Computed values

| Formula | Symmetry | Case | Functional | Remark | Result | expt. |
|---|---|---|---|---|---|---|
| La2GeMoO8 | I-4, No. 82 | - | hybrid DFT (HSE06) | - | average volume per atom 13.6 A^3/atom | - |
| LiO (dilithium peroxide) | P-62m, No. 189 | 6 GPa | DFT (r2SCAN) | - | average volume per atom 7.5 A^3/atom | LiO (P63/mmc) at ambient pressure: volume = 8.47 Å³/atom (diffraction) |
| YGa4AlAs6 | P3m1, No. 156 | - | DFT (PBEsol) | without LO-TO splitting | highest phonon wavenumber at q = 0 (without LO–TO splitting) 354 cm⁻¹ | - |
| Cd3ZnTe4 | P-43m | - | PBEsol+D3(BJ) | - | average volume per atom 31.1 A^3/atom | - |
| RbK2LaBr6 | R3 | -0.5% biaxial strain in the (0001) plane | N12-SX | - | theoretical smallest direct gap 5.925 eV | - |
| Eu2Pd3 | Immm | - | hybrid DFT (HSE06) | - | magnetization M 2.84 μB/atom | - |
| LuSi2TaO8 | I-4m2, No. 119 | - | DFT (PBEsol) | - | bulk modulus B_0 222 GPa | - |
| Ti2MoNbRu4 | P4/mmm | - | MACE-MPA-0 (machine-learned potential) | without LO-TO splitting | highest phonon wavenumber at q = 0 (without LO–TO splitting) 259 cm⁻¹ | - |